DFT results

C3Si5 (space group Pm, #6) was studied in DFT (PBEsol), where its electronic DOS in a window of about ±0.2 eV centered on the Fermi energy equals 0.157 states/eV per atom. Within DFT (PBEsol), gold(I) sulfide (space group Pn-3m, #224) (at 3 GPa) (remark: doubtful) is found to have a volume of 23.6 Å³/atom. Experimentally, Au2S (Pn-3m) at ambient pressure has a volume of 21.09 Å³/atom (diffraction). Within r2SCAN meta-GGA, Li6CSe (space group P-6m2, #187) (at 3 GPa) is found to have a volume of 12.2 Å³/atom. Within DFT (PBE), Zr4Co7Ge6 (space group Im-3m, #229) (uniaxial ε_[110] = +1%, ε⊥ = 0) is found to have an electronic DOS in a window of about ±0.4 eV centered on the Fermi energy of 0.556 states/eV per atom, a strain energy of 1.289 meV per atom and an applied uniaxial stress (σ > 0 for tension) of 2.980 GPa. A two-dimensional (2D) nanosheet of TaSnS3Se (in-plane εxx = εyy = +4%) was studied in DFT (PBEsol) (remark: doubtful), where its WF equals 5.56 eV. A two-dimensional (2D) nanosheet of copper(II) fluoride was studied in HSEsol, where its calculated bandgap equals 4.69 eV. Within PW91, Sn5Si3 (space group P3m1) (-1.5% biaxial strain in the (0001) plane) is found to have an electronic DOS in a window of about ±0.2 eV centered on the Fermi energy of 0.166 states/eV per atom, a strain energy of 4.295 meV per atom and a mean in-plane stress (negative in compression) of -1.435 GPa. hexagonal cadmium telluride was studied in Stillinger-Weber (force field), where its Voigt–Reuss–Hill shear modulus equals 19.95 GPa, its Young's modulus E in the Hill approximation equals 51.76 GPa, its elastic modulus C11 equals 70.59 GPa, its elastic modulus C12 equals 30.36 GPa, its elastic modulus C13 equals 26.97 GPa and its elastic modulus C33 equals 73.98 GPa. When CdTe (F-43m) is measured, the shear modulus is 14.2 GPa and the Young's modulus is 35.9 GPa (ceramic, 298 K, hot pressed). CuAu-ordered Ga0.5Al0.5N (space group P-4m2, #115) was studied in DFT (PBEsol), where its elastic modulus C13 equals 152.8 GPa, its elastic modulus C33 equals 275.4 GPa, its elastic modulus C44 equals 163.2 GPa, its VRH Poisson's ratio equals 0.259, its theoretical Vickers hardness (Hv, empirical model) equals 16.92 GPa and its longitudinal sound velocity vl (polycrystalline) equals 8.524 km s⁻¹. TiTaNbC3 (space group P3m1) (+2.25% biaxial strain in the (10-10) plane) was studied in r2SCAN meta-GGA, where its electronic DOS in a window of about ±0.2 eV centered on the Fermi energy equals 0.309 states/eV per atom. ordered HgS0.5Se0.5 (space group Cm, #8) was studied in DFT-LDA (remark: doubtful: it includes the strain energy of another functional's geometry), where its heat of formation equals -0.23 eV atom⁻¹. Within DFT (PBEsol), CoAuSn8 (space group C222, #21) (under uniaxial strain of -2% in the [100] direction) is found to have a calculated bandgap of 0.00 eV. ordered WS1.5Te0.5 (space group P3m1, #156) (under uniaxial strain of +1% in the [1-100] direction) was studied in PBE0@PBE, where its calculated direct band gap equals 2.232 eV. ordered CuIn0.5Ga0.5Se2 (space group I-4, #82) ((001) in-plane biaxial strain of -1%) was studied in PET-MAD-S 1.6 (machine-learned potential), where its volume equals 23.0 Å³/atom. CoZn2Te3 (space group Imm2, #44) was studied in MACE-MPA-0 (machine-learned potential), where its compression modulus equals 43 GPa. Within DFT (PBEsol), SnSi5 (space group P3m1, #156) (same cell size and shape as GeSi5) is found to have a mean nearest-neighbour (NN) spacing of 2.323 angstrom and an average distance from the Sn site to its 4 nearest neighbors of 2.468 angstrom. Within PET-OMat-S (machine-learned potential), Mg4P2Se (space group P4/mmm, #123) is found to have an elastic modulus C11 of 104.3 GPa, an elastic modulus C12 of 21.45 GPa, an elastic modulus C13 of 24.05 GPa, an elastic modulus C33 of 136.4 GPa and an elastic modulus C44 of 31.82 GPa. Within DFT (PBE), GaCrO3 (space group R3c, #161) is found to have a conduction-band effective mass of 1.85 m_0. V2MoRu (space group Fm-3m, #225) (at 3 GPa) was studied in r2SCAN meta-GGA, where its a-axis length equals 6.023 angstrom, its density equals 9.088 g/cm3, its mean nearest-neighbour (NN) spacing equals 2.608 angstrom, its d_min(Ru–first shell) equals 2.608 angstrom, its d_max from Ru to its first coordination shell equals 2.608 angstrom and its relative volume change equals -1.133 %. Within r2SCAN meta-GGA, HfZrTiN3 (space group P3m1, #156) (under uniaxial strain of +2.4% in the [11-20] direction) is found to have an electronic DOS in a window of about ±0.2 eV centered on the Fermi energy of 0.338 states/eV per atom. HfZrNi6 (space group P-6m2) (+3% uniaxial strain along [11-20], other dimensions held) was studied in PET-OMat-S (machine-learned potential), where its strain energy equals 9.318 meV per atom and its applied uniaxial stress (σ > 0 for tension) equals 7.253 GPa. Within HSEsol, Sn3ZrSe8 (space group P-3m1, #164) is found to have a calculated bandgap of 0.80 eV. Within DFT (PBEsol), barium yttrium tantalate (space group P4/mmm, #123) is found to have a volume of 15.0 Å³/atom. Within PET-OMAD-S (machine-learned potential), La3Ag3Si2Ge (space group P-6) (+0.5% biaxial strain in the (0001) plane) is found to have a volume of 22.0 Å³/atom.